First-principles data

When NbTe2 (C2/m) is measured, the volume is 26.20 Å³/atom (diffraction). Calculations on 1T-NbTe2 with vdW-DF-C09 yield a mean atomic volume of 26 Å³ per atom.

With r2SCAN+D3(BJ), we obtain for Hf3PtSe8 (space group P-3m1) (+0.8% (0001) biaxial strain) a mean atomic volume of 25 Å³ per atom.

Calculations on Zr2CN4 (space group P-3m1) with MACE-MPA-0 (machine-learned potential) yield a mean atomic volume of 13 Å³ per atom.

With HSE, we obtain for Ti3W (space group Pm-3n) a mean atomic volume of 17 Å³ per atom.

With PET-OMAD-S (machine-learned potential), we obtain for In3BN2P2 (space group P-4m2) (-0.75% (001) biaxial strain) a mean atomic volume of 16 Å³ per atom.

With DFT-LDA, we obtain for MgPd2Sn (space group Fm-3m) a mean atomic volume of 16 Å³ per atom.

Measurements on unstrained Al2O3 (R-3c) find a volume of 8.49 Å³/atom (diffraction). With rigid-ion Morse (force field), we obtain for Al2O3 (space group Cmc2_1) (+3% (001) biaxial strain) a mean atomic volume of 12 Å³ per atom.

Calculations on K3In2Br5 (space group I4/mmm) with BLYP yield a mean atomic volume of 39 Å³ per atom.

With GGA-PBEsol, we obtain for LaTaN2Se (space group P4mm) a mean atomic volume of 19 Å³ per atom.

With r²SCAN, we obtain for YFe2GeSi (space group I4mm) (+0.75% (001) biaxial strain) (remark: doubtful: it relaxed to a cell whose proportions differ from the given one's by over 8%) a mean atomic volume of 16 Å³ per atom.

Measurements on GeO2 (P42/mnm) find a volume of 9.22 Å³/atom (diffraction). With rigid-ion Morse (force field), we obtain for GeO2 (space group P1) a mean atomic volume of 22 Å³ per atom.

Calculations on CuPO4 (space group I-4) with r²SCAN yield a mean atomic volume of 12 Å³ per atom.

With TM, we obtain for Mg3CdSTe3 (space group R3m) a mean atomic volume of 30 Å³ per atom.

Calculations on Cs2HgSiSe4 (space group I-42m) with GGA-PBEsol yield a mean atomic volume of 31 Å³ per atom.

With GGA-PBEsol, we obtain for GaSH (space group P-6m2) a mean atomic volume of 12 Å³ per atom.

With PET-MAD-S 1.6 (machine-learned potential), we obtain for Li2TlPO4 (space group I-42m) (-0.5% uniaxial strain along [100]) a mean atomic volume of 12 Å³ per atom.

With HSEsol, we obtain for Ca2H2BrI (space group P4mm) a mean atomic volume of 21 Å³ per atom.

Calculations on Al4PAsSb2 (space group Pmm2) with GGA-PBEsol yield a mean atomic volume of 25 Å³ per atom.

With WC, we obtain for La2PTe (space group P4/mmm) a mean atomic volume of 30 Å³ per atom.

With GGA-PBEsol, we obtain for SrNi2Al (space group R-3m) a mean atomic volume of 19 Å³ per atom.

With r²SCAN, we obtain for Ir2BiSbP2 (space group P21) a mean atomic volume of 19 Å³ per atom.

With PET-OMat-S (machine-learned potential), we obtain for MgTaAu2 (space group I4/mmm) a mean atomic volume of 18 Å³ per atom.

In experiments on Zr3N4 (I-43d), the volume is 10.94 Å³/atom (diffraction). With GGA-PBEsol, we obtain for Zr3N4 (space group R-3m) a mean atomic volume of 12 Å³ per atom.

As measured, LaNbO4 (C2/c) has a volume of 13.95 Å³/atom (diffraction). With MACE-MPA-0 (machine-learned potential), we obtain for LaNbO4 (space group C2/m) a mean atomic volume of 17 Å³ per atom.

Calculations on Pd3Zn (space group Pm-3m) with GGA-PBEsol yield a mean atomic volume of 14 Å³ per atom.

With GGA-PBEsol, we obtain for YMnFeGe2 (space group I-4m2) a mean atomic volume of 16 Å³ per atom.

With DFT-LDA, we obtain for LiHSe (space group R3m) a mean atomic volume of 14 Å³ per atom.

With OFR2, we obtain for LaAu2AgAl2 (space group P-3m1) a mean atomic volume of 20 Å³ per atom.

With r2SCAN+rVV10, we obtain for Sr3Sc2O6 (space group I4/mmm) (-2.4% biaxial strain in the (001) plane) a mean atomic volume of 14 Å³ per atom.

Calculations on ordered W0.5Mo0.5Rh (space group I4/mmm) with vdW-DF-cx yield a mean atomic volume of 14 Å³ per atom.

Calculations on HfNbTa2Ge2 (space group Cmcm) (P = 10 GPa) with BEEF-vdW yield a mean atomic volume of 17 Å³ per atom.

With GGA-PBEsol, we obtain for Ba2SrY (space group Pmmm) a mean atomic volume of 46 Å³ per atom.